HSE06 gives the barium magnesium selenide Ba4MgSe5 (R-3m, No. 166) a formation enthalpy of -2.04 eV/atom.
MACE-MPA-0 (machine-learned potential) predicts that Cu2CdGeSeTe3 (Cm, No. 8) has a formation enthalpy of -0.24 eV/atom.
r2SCAN predicts that InGaBSb3 (Cm, No. 8) has a formation enthalpy of 0.07 eV/atom.
PBEsol gives In4PAs2Sb (P-4m2, No. 115) a formation enthalpy of -0.15 eV/atom.
PBEsol gives Au2Ga2SeS3 (Cm, No. 8) a formation enthalpy of -0.36 eV/atom.
optB88-vdW gives MgLaSn2 intermetallic (P4/mmm, No. 123) a formation enthalpy of -0.54 eV/atom.
HSE06 predicts that SrLaNaSSe2 (Cmcm, No. 63) has a formation enthalpy of -1.91 eV/atom.
r2SCAN gives Hf2MoPd intermetallic (Fm-3m, No. 225) a formation enthalpy of -0.41 eV/atom.
PBEsol gives La2Au2S5O (P1, No. 1) a formation enthalpy of -1.23 eV/atom.
PET-MAD-S 1.6 (machine-learned potential) predicts that TiPdGe (P-62m) has a formation enthalpy of -0.71 eV/atom.
HSE06 gives YCo2Zn (R3m) (remark: doubtful) a formation enthalpy of -0.22 eV/atom.
PBEsol predicts that Au2Al2SeS3 (P1, No. 1) has a formation enthalpy of -0.65 eV/atom.
PET-OMAD-S (machine-learned potential) predicts that Ti3Nb intermetallic (Cmcm, No. 63) has a formation enthalpy of 0.05 eV/atom.
r2SCAN predicts that MgSc2GeN4 (I-42m, No. 121) has a formation enthalpy of -1.22 eV/atom.
r2SCAN+D3(BJ) gives Li2Ga2S3Se (R3m, No. 160) a formation enthalpy of -0.62 eV/atom.
LDA predicts that LiIrAs2O6 (R3) (remark: doubtful: it relaxed to a cell whose proportions differ from the given one's by over 8%) has a formation enthalpy of -1.47 eV/atom.
LDA predicts that the barium calcium cadmium phosphide BaCaCdP2 (Cmc21, No. 36) (remark: doubtful: it includes the strain energy of another functional's geometry) has a formation enthalpy of -1.00 eV/atom.
HSE06 gives tungsten(VI) sulfide (Im-3, No. 204) a formation enthalpy of -0.24 eV/atom.
r2SCAN predicts that L12 PdAu3 (Pm-3m) has a formation enthalpy of -0.09 eV/atom. When PdAu3 (alloy, Fm-3m) is measured, the formation enthalpy is -32 kJ/mol (298 K, direct reaction calorimetry).
MS-B86bl gives ordered Mg0.2Hg0.8Se (I-4m2, No. 119) (remark: doubtful: it includes the strain energy of another functional's geometry) a formation enthalpy of -0.39 eV/atom.
AM05 gives Cs5HBr4 (I4/m) (remark: doubtful: it includes the strain energy of another functional's geometry) a formation enthalpy of -1.47 eV/atom.
optPBE-vdW predicts that MgBeGe2P4 (I-4, No. 82) has a formation enthalpy of -0.30 eV/atom.
r2SCAN gives K2LiIrBr6 (P-3m1) a formation enthalpy of -1.41 eV/atom.
PBEsol gives MnCo3Ga4 (P4/mmm) a formation enthalpy of -0.28 eV/atom.